TmTl [Pm-3m] by DFT (r2SCAN) (remark: metallic, and in good metals electrons carry most of the heat) => B/G 3.36, longitudinal wave velocity 2.71 km/s, transverse acoustic velocity 1.25 km/s, average elastic wave velocity vm 1.41 km/s, θD 142 K, lower limit of lattice thermal conductivity 0.33 W m⁻¹ K⁻¹
S2SeSr [C2/c] by r²SCAN+rVV10 => Vzz at the S nucleus 25.4 ×10²¹ V/m², S quadrupolar asymmetry parameter ηQ 0.12, S quadrupolar coupling constant CQ (absolute value) 42.6 MHz, maximum sulfur nuclear quadrupole resonance (NQR) frequency 21.3 MHz
CdCl6CsV [C2] by hybrid DFT (HSE06) => calculated minimum direct band gap 3.06 eV
FRb3Se [Pm-3m] by r²SCAN+SOC => spin-orbit split-off energy 0.32 eV, hole-band spin splitting 0.00 meV, valence-band spin-splitting constant 0.00 eV Å, spin splitting of the conduction band 0.00 meV, linear spin-splitting coefficient of the conduction band 0.00 eV Å
Sr2AcPaSb4 [P2/m] by r²SCAN shifted to the HSE06 gap+SOC => principal refractive index at 589 nm (axis close to the bc-plane normal) 2.92, index of refraction along b at a wavelength of 589 nm 3.25, n (λ = 589 nm, E at 9° to c) 3.15
C18H10F2N2O4 [P-1] by r²SCAN+rVV10 => elastic stiffness constant C11 12.3 GPa, elastic stiffness constant C12 11.5 GPa, elastic stiffness constant C13 13.5 GPa, elastic stiffness constant C22 16.7 GPa, elastic stiffness constant C23 11.0 GPa, elastic stiffness constant C33 40.8 GPa
Ni3VTe2Se2 [Cmm2] by hybrid DFT (HSE06) => calculated minimum direct band gap 0.40 eV
GeNSr3 [Pm-3m] by r²SCAN+rVV10 => N_4d(EF) of Sr in states/(eV·Sr atom) 0.43, N_4s(EF) of Ge in states/(eV·Ge atom) 0.008, N_4p(EF) of Ge in states/(eV·Ge atom) 2.04, N_2p(EF) of N in states/(eV·N atom) 0.45
BaF7Fe2 [P21/c] by r²SCAN+U => formation energy -3.1 eV/atom
Pt2Y3 [P4/mbm] by DFT (r2SCAN) => reflectance (λ = 450 nm) 44 %, reflectance (λ = 550 nm) 54 %, reflectance (λ = 633 nm) 58 %, reflectance (λ = 650 nm) 59 %
Ba3Fe2O9Y [P3m1] by r²SCAN+U => formation energy -2.5 eV/atom
C8H16N2O6S [C2/c] by hybrid DFT (HSE06) => calculated minimum direct band gap 4.26 eV, calculated band gap including spin-orbit coupling 4.26 eV
Ga8Ho3Ir3 [Immm] by DFT (r2SCAN) => number of electrons in occupied 5d states per Ho atom 2.1, holmium 5d band centre (filled states only, Fermi level at zero) -2.83 eV, number of electrons in occupied 5d states per Ir atom 8.0, iridium 5d band centre (filled states only, Fermi level at zero) -2.94 eV, number of electrons in occupied 4s states per Ga atom 1.0, gallium 4s band centre (filled states only, Fermi level at zero) -7.12 eV
WO3 [Pm-3m] by DFT (r2SCAN) => B/G 1.86, longitudinal wave velocity 7.91 km/s, transverse acoustic velocity 4.43 km/s, average elastic wave velocity vm 4.93 km/s, θD 614 K, lower limit of lattice thermal conductivity 1.6 W m⁻¹ K⁻¹ [measured: WO3 (phase not stated): Debye temperature = 380 K (1 to 55 K, calorimetric, heat capacity)]
Ni12Si3V [P4/mmm] by DFT (r2SCAN) => magnetic moment 0.0 μ_B/atom
Sr2Ca6Ni [Fm-3m] by DFT (r2SCAN) => net magnetization 0.037 T, Fermi-level spin polarization -2 %
C5H4MgN2O5 [P21] by r²SCAN+rVV10 => volume per atom 10 Å³/atom [measured: volume = 10.06 Å³/atom (293 K, diffraction)]
CInZr3 [Cmcm] by DFT (r2SCAN) => average net Bader charge per Zr atom 1.30 e, average net Bader charge per In atom -1.61 e, average net Bader charge per C atom -2.30 e
Ac2CrO6 [C2/c] by DFT (r2SCAN) => effective hole mass parallel to b 2.1 m_0, hole mass parallel to the c-axis 2.6 m_0, effective hole mass mh along the reciprocal axis a* 40 m_0
AgCa4Zn3 [Pmm2] by DFT (r2SCAN) => imaginary part of the interband dielectric function at 0.5 eV 77, imaginary part of the interband dielectric function at 0.75 eV 39, imaginary part of the interband dielectric function at 1 eV 22, imaginary part of the interband dielectric function at 1.25 eV 18, imaginary part of the interband dielectric function at 1.5 eV 14, imaginary part of the interband dielectric function at 2 eV 6.6
Ca3InSb3 [Pnma] by r²SCAN+rVV10 => occupied Sb 5p band centre relative to the VBM -2.06 eV
GaMgRh2 [P4/mmm] by DFT (r2SCAN) => volume per atom 14 Å³/atom
trirutile-type F6LiV2 by r²SCAN+U => V quadrupolar coupling constant CQ (absolute value) 5.85 MHz, maximum vanadium nuclear quadrupole resonance (NQR) frequency 1.23 MHz
Ga3PtSc2 [Pmm2] by DFT (r2SCAN) => number of electrons in occupied 3d states per Sc atom 1.8, scandium 3d band centre (filled states only, Fermi level at zero) -2.25 eV, number of electrons in occupied 5d states per Pt atom 9.0, platinum 5d band centre (filled states only, Fermi level at zero) -3.78 eV, number of electrons in occupied 4s states per Ga atom 1.1, gallium 4s band centre (filled states only, Fermi level at zero) -7.18 eV
Ti2S3 (dititanium trisulfide) [R-3] by DFT (r2SCAN) => product of resistivity and electron mean free path along the least favourable axis 74.8 ×10⁻¹⁶ Ω m²
Cs2MoI2Cl4 [I4/mmm] by r²SCAN+U+rVV10 => volume per atom 34 Å³/atom
Ba4Si3Zn [Pmm2] by DFT (r2SCAN) => elastic stiffness constant C44 15.7 GPa, elastic stiffness constant C55 10.6 GPa, elastic stiffness constant C66 31.2 GPa
Al4C6Zr3 [R-3m] by DFT (r2SCAN) => unscreened free-electron (Drude) plasma energy 2.61 eV, minimum unscreened plasma energy over polarizations 0.92 eV, lowest plasmon energy 20.04 eV, solar absorptance αs (opaque) 62 %, light transmittance τv of a 10 nm layer 55 %, width of the hyperbolic frequency range 0.12 eV
GaF3 [Pm-3m] by DFT (r2SCAN) => calculated minimum direct band gap 6.34 eV [measured: GaF3 (rhombohedral, R-3c): band gap = 9.6 eV]
In2OSc6 [Fm-3m] by DFT (r2SCAN) => plasma energy ħω_p 2.06 eV, Fermi-surface rms average of vF 2.11 ×10⁵ m/s, bulk resistivity × electron mean free path 26.1 ×10⁻¹⁶ Ω m², spin polarization of the current 46 %
IrLa4Pd2 [C2/m] by DFT (r2SCAN) => average net Bader charge per La atom 1.19 e, average net Bader charge per Ir atom -1.98 e, average net Bader charge per Pd atom -1.38 e
CPtV2 [R-3m] by DFT (r2SCAN) => volume per atom 12 Å³/atom